Computed values

ordered Zr₀.₂₅Ti₀.₇₅O₂ (Pm), uniaxial [010] strain of -1.2% | r2SCAN | calculated Eg (direct): 3.121 eV
Pt2Si3 (P63/mmc), +0.5% uniaxial strain along [11-20] | r2SCAN | V/N: 16 Å^3/atom
O5 Sn2 Te1 (P4̄2₁c) | LDA (remark: doubtful: it includes the strain energy of another functional's geometry) | heat of formation: -1.3 eV atom⁻¹
C4 Nb5 Zr1 (P3m1) | MS1 | near-Fermi-level density of states (DOS, window half-width ≈ 0.2 eV): 0.573 states/eV per atom
Bi2 S3 (P31c), (0001) plane strained biaxially by -0.8% | PBEsol | direction-averaged hole mass mh (harmonic mean): 0.462 m_e | E_strain: 0.768 meV atom⁻¹ | average in-plane stress (tensile positive): -0.584 GPa
monoclinic ZnWO₄ | r2SCAN | calculated VBM–CBM gap: 3.2 eV
As1 Br1 Fe2 (R3m) | MACE-MPA-0 (machine-learned potential) (remark: not the ground state; doubtful: it relaxed to a cell whose proportions differ from the given one's by over 8%) | bulk modulus B: 46 GPa
Be1 Cd1 Hg1 Se3 (P3m1), (0001) plane strained biaxially by -0.5% | r2SCAN | V/N: 25 Å^3/atom
Sn4HfS4Se6 (P3m1), on the lattice of Sn4GeS4Se6 | LDA | direction-averaged hole mass mh (harmonic mean): 0.525 m_e
Co4 Sc5 Si1 (P4/mmm) | PBEsol | heat of formation: -0.4 eV atom⁻¹
Cd1 Li1 Yb1 (P6̄m2), uniaxial [112̄0] strain of -1.5% | SevenNet-l3i5 (machine-learned potential) | E_strain: 0.711 meV atom⁻¹ | uniaxial normal stress (compression negative): -0.570 GPa
Ba1 Cl1 Sb1 Sr1 (R3m) | PBEsol+D3(BJ) | effective mass of electrons: 0.36 m_e
N5 Ru1 Zr5 (C2/m) | LAK | calculated VBM–CBM gap: 0.0 eV
Fe2 Ni3 Pt1 Re4 (P4mm) | r2SCAN+SOC | calculated VBM–CBM gap: 0.0 eV
Nd2InNO3 (I4mm) | PBEsol+SOC | max. atomic spin moment ms: 2.822 Bohr magnetons | largest magnitude of the atomic orbital moment μL: 1.985 Bohr magnetons
downeyite (SeO₂), +6.75% shear deformation between [110] and [001] | r2SCAN+rVV10 | strong optical absorption onset E_onset at 10 μm⁻¹: 4.394 eV | R(589 nm): 13.40 % | n at 589 nm: 2.155 | extinction coefficient at 589 nm: 0.000 | n at 193 nm: 1.956 | extinction coefficient at 193 nm: 1.270; vs experiment: unstrained SeO2 (P42/mbc): refractive index 1.76 (at 589 nm)
Cu1 O6 Si2 Zn1 (R3) | PBEsol+DMFT | largest persistent d-electron local moment in the paramagnet: 0.930 Bohr magnetons | largest instantaneous d-shell magnetic moment: 0.966 Bohr magnetons
Ca1 Cl4 Cu1 (I4/mcm) | AM05 (remark: doubtful) | V/N: 23 Å^3/atom
Hf1 Ni3 Si4 (Pm), (010)-plane biaxial strain: -4.5%, cell clamped out of plane | HSE06 | near-Fermi-level density of states (DOS, window half-width ≈ 0.2 eV): 0.261 states/eV per atom
S1 Zn1 (P6₃mc), under uniaxial strain of +2.25% in the [11̄00] direction, other dimensions fixed | PBEsol | effective mass of electrons: 0.16 m_e; vs experiment: unstrained S1 Zn1 (phase not stated): electron mass 0.27 m_e (300 K, zincblende and wurtzite not distinguished)
GeSi3 (P-4m2) | r2SCAN | C33: 157.2 GPa | C44: 79.43 GPa | Poisson's ratio (Voigt–Reuss–Hill average): 0.207 | theoretical Vickers hardness (Hv, empirical model): 10.02 GPa | longitudinal acoustic velocity (polycrystalline average): 7.551 km s⁻¹ | polycrystalline transverse sound velocity: 4.591 km s⁻¹
Pd1 U1 Zn1 (P6̄2m) | BEEF-vdW (remark: not the ground state) | near-Fermi-level density of states (DOS, window half-width ≈ 0.2 eV): 1.508 states/eV per atom | spin polarization ratio near the Fermi energy: 45.32 % | max. atomic spin moment ms: 2.345 Bohr magnetons
NaCl-type GaTe, uniaxial [110] strain of +1% | LAK | V/N: 27 Å^3/atom; vs experiment: unstrained GaTe (C2/m): volume 29.94 Å³/atom (diffraction)
In7 Li1 (Fm3̄m) | LAK (remark: doubtful) | near-Fermi-level density of states (DOS, window half-width ≈ 0.2 eV): 0.381 states/eV per atom
Br2 La2 Si1 (R3̄m) | rVV10 (remark: doubtful) | direction-averaged hole mass mh (harmonic mean): 0.854 m_e
Ge1 Ni7 (Pmm2) | AM05 | magnetic moment per atom: 0.3 μB/atom
C1 Cd1 F1 Na1 O3 (P6̄m2) | BLYP (remark: doubtful) | direction-averaged hole mass mh (harmonic mean): 6.182 m_e
P4S9 (P21/c) | PET-OMAD-S+D3(BJ) (machine-learned potential) | V/N: 22 Å^3/atom; vs experiment: volume 25.03 Å³/atom (diffraction)
Ba2NdRuO6 (Fm-3m) | PBEsol (remark: doubtful: the run may have ended in a false, metastable or unconverged electronic or spin state) | magnetic moment per atom: 0.1 μB/atom
C₂H₆Br₅SeTa (Cmc2₁) | mBEEF | direction-averaged hole mass mh (harmonic mean): 2.430 m_e
Cu2As2O7 (C2/m), -1.6% uniaxial strain along [001] | LDA (remark: doubtful: the run may have ended in a false, metastable or unconverged electronic or spin state) | magnetic moment per atom: 0.0 μB/atom
Al3 Zn3 Zr2 (Pmmm), (100) plane strained biaxially by +1.5% | PBEsol | V/N: 17 Å^3/atom